Q: What does r²SCAN+D3(BJ) give for tetragonal lithium hydroxide [P4/nmm] (-0.8% uniaxial strain along [110])?
A: The energy difference ΔE with respect to the unstrained lattice is 0.138 meV per atom and the longitudinal stress in uniaxial tension (+) or compression (−) is -0.674 GPa.

Q: What does LDA give for Ag2PbSbI [P3m1] (on the lattice of Ag2PbAsI)?
A: The theoretical band gap Eg is 0.00 eV.

Task: estimate the PET-OMat-S (machine-learned potential) result for rhombohedral AlGa5N6 [R3] (-2.4% biaxial strain in the (0001) plane, other dimensions held).
Answer: energy difference ΔE with respect to the unstrained lattice 19.52 meV per atom and mean in-plane stress (negative in compression) -11.87 GPa

Q: What does PBEsol give for Y2GeSiO7 [Cm]?
A: The length of lattice vector a is 6.912 Å, the b-axis lattice constant is 9.042 Å, the cell length c is 4.846 Å, the density is 4.377 g/cm^3, the average nearest-neighbor distance ⟨dNN⟩ is 1.783 Å and the lattice parameter β (conventional cell) is 101.9 deg.

Q: What does PBE+U give for tetragonal ordered Sr0.5Ca0.5CoO2 [I4/mmm]?
A: The theoretical band gap Eg is 0.00 eV.

Task: estimate the SevenNet-0 (machine-learned potential) result for hcp tin [P63/mmc].
Answer: mean atomic volume 28.0 Å3/atom
As measured, Sn (I41/amd) has a volume of 27.06 Å³/atom (298 K, diffraction).

Task: estimate the PBE result for orthorhombic AgMgP [Pnma].
Answer: density 5.096 g/cm^3, average nearest-neighbor distance ⟨dNN⟩ 2.575 Å, length of lattice vector a 6.843 Å, b-axis lattice constant 3.990 Å, cell length c 7.788 Å and ⟨d⟩ from the Ag site to its 4 NNs 2.654 Å

Q: What does PBE give for CdHgPCl [Pmm2] (-1.2% biaxial strain in the (010) plane)?
A: The mean atomic volume is 28.9 Å3/atom.

Task: estimate the PBE+U result for KFeSn3O8 [Cm].
Answer: length of lattice vector a 14.89 Å, b-axis lattice constant 3.211 Å, cell length c 10.49 Å and lattice parameter β (conventional cell) 134.3 deg

Q: What does PBEsol give for a sheet of Ti2Te3S (-3% biaxial strain in its plane)?
A: The average nearest-neighbor distance ⟨dNN⟩ is 2.555 Å, the vertical distance between the top and bottom atoms is 3.880 Å, the minimum first-shell distance around S is 2.351 Å and the d_max from S to its first coordination shell is 2.357 Å.

Task: estimate the rev-vdW-DF2 result for YGe2InTe5 [P3m1] (-2% biaxial strain in the (0001) plane).
Answer: out-of-plane strain normal to (0001) 1.576 %

Task: estimate the PBE result for rhombohedral PdCaF6 [R-3].
Answer: static εr 5.4

Task: estimate the PBEsol result for monoclinic In3GaSc2N6 [Cm] (-3% biaxial strain in the (100) plane, other dimensions held).
Answer: average nearest-neighbor distance ⟨dNN⟩ 2.184 Å, minimum first-shell distance around In 2.193 Å and d_max from In to its first coordination shell 2.408 Å

Task: estimate the PBE result for a sheet of SnMgO2 (-3% uniaxial strain along a shortest lattice vector).
Answer: average nearest-neighbor distance ⟨dNN⟩ 2.052 Å, vertical distance between the top and bottom atoms 1.495 Å, minimum first-shell distance around Sn 2.256 Å, d_max from Sn to its first coordination shell 2.259 Å and in-plane strain perpendicular to the loading direction 2.006 %

Q: What does PET-MAD-S 1.6 (machine-learned potential) give for tetragonal ordered Ga0.2Al0.8P [I-4m2] (+0.5% biaxial strain in the (001) plane)?
A: The energy difference ΔE with respect to the unstrained lattice is 0.394 meV per atom and the mean in-plane stress (negative in compression) is 0.614 GPa.

Task: estimate the HSE03 result for paraelectric LiNbO3 [R-3c].
Answer: theoretical minimum vertical band gap 3.595 eV
When LiNbO3 (R3c) is measured, the smallest direct gap is 4.0 eV (single crystal, 298 K, direct transition).

Q: What does r²SCAN give for CuPt-ordered GaAlAs2 [R3m] (at 1 GPa) (remark: without LO-TO splitting)?
A: The highest-frequency Γ mode without LO–TO splitting is 369 1/cm.

Task: estimate the PBE result for a 2D sheet of gallium(II) sulfide (remark: without LO-TO splitting).
Answer: highest-frequency Γ mode without LO–TO splitting 348 1/cm

Task: estimate the PBEsol result for hexagonal PtCo4Ge [P-6m2].
Answer: mean atomic volume 12.0 Å3/atom

Q: What does PET-OMat-S (machine-learned potential) give for MnFeP [P4/nmm]?
A: The incompressibility is 157 GPa.

Q: What does optB88-vdW give for tetragonal ordered Hf0.5Zr0.5O2 [P-4m2] (-1.6% uniaxial strain along [001])?
A: The theoretical minimum vertical band gap is 4.217 eV.

Q: What does PBEsol give for monoclinic ordered Sn0.5GeSi1.5N4 [Pm] (+3.6% biaxial strain in the (001) plane)?
A: The mean atomic volume is 12.4 Å3/atom.

Task: estimate the HSE06 result for Cs2LiSbBr6 [Amm2] (+1.5% shear strain between [001] and [100]).
Answer: theoretical minimum vertical band gap 0.938 eV

Task: estimate the PBEsol result for tetragonal ordered KCaAs0.5Sb0.5 [P4mm].
Answer: me* 0.24 m_e